compound & space group & case & functional & remark & atomic volume [Å³ per atom] & expt. \\
\hline
BaAs$_2$O$_4$ & No. 166 & - & HSE06+D3 & - & 17.0 & - \\
TiRuRhTl & No. 216 & - & HSE06 & - & 15.6 & - \\
RbCuMnTe$_2$ & No. 119 & uniaxially strained by +1.2% along [001] & r²SCAN & - & 29.5 & - \\
CaLaZn & No. 107 & uniaxially strained by +1.6% along [100] & vdW-DF-C09 & - & 28.7 & - \\
Ti2Mo5Co & Pmmm & +1% uniaxial strain along [100] & r²SCAN & - & 15.1 & - \\
SiSn & No. 164 & - & AM05 & - & 27.3 & - \\
Hg4SSe2Te & P-4m2 & - & MACE-MPA-0+D3(BJ) (machine-learned potential) & - & 30.1 & - \\
Zr$_4$AlCN$_4$ & No. 44 & - & MACE-MPA-0 (machine-learned potential) & - & 11.9 & - \\
MgBe2Zn2S5 & R3m & R3m order with 10% unlike pairs & HSE06 & - & 18.1 & - \\
Ba$_2$CaCu$_2$Tl$_2$O$_8$ & No. 139 & - & PET-MAD-S 1.6 (machine-learned potential) & - & 14.7 & volume 14.52 Å³/atom (diffraction) \\
Cs2Hg2Br2I3Cl & Pm & -0.8% uniaxial strain along [001] & HSE06 & doubtful: it relaxed to a cell whose proportions differ from the given one's by over 8% & 48.6 & - \\
ZrCuAl & No. 74 & uniaxially strained by -3% along [010] & EAM (force field) & - & 16.3 & - \\
BaSr$_2$AlO$_4$F & No. 140 & -2.4% equibiaxial strain in (110) & HSE06 & - & 14.4 & - \\
InGa$_2$BP$_4$ & No. 160 & - & optB88-vdW & - & 19.8 & - \\
ZrTiAs2Se2 & Imm2 & - & PBEsol & - & 18.7 & - \\
SrHg$_2$Ga$_2$ & No. 129 & +2% equibiaxial strain in (110) & PBEsol & - & 23.8 & - \\
BaGeTeO$_6$ & No. 188 & - & PBEsol & - & 14.6 & - \\
Co3Ni2Cu2 & R3m & - & r²SCAN & - & 10.9 & - \\
CrSi2-type WAl$_2$ & - & at 6 GPa & r²SCAN & - & 14.7 & - \\
Be$_2$Sn$_2$P$_3$Sb & No. 5 & - & vdW-DF2 & - & 23.5 & - \\
FeBiO$_4$ & No. 88 & at 6 GPa & r2SCAN+rVV10 & - & 11.5 & - \\
SnHg$_2$ZnTe$_4$ & No. 160 & - & PBEsol & - & 35.1 & - \\
Pb$_5$S$_2$SeTe$_2$ & No. 107 & +0.8% equibiaxial strain in (110) & r²SCAN & - & 31.7 & - \\
BaMn$_2$Pb$_2$ & No. 139 & - & r²SCAN & - & 28.3 & - \\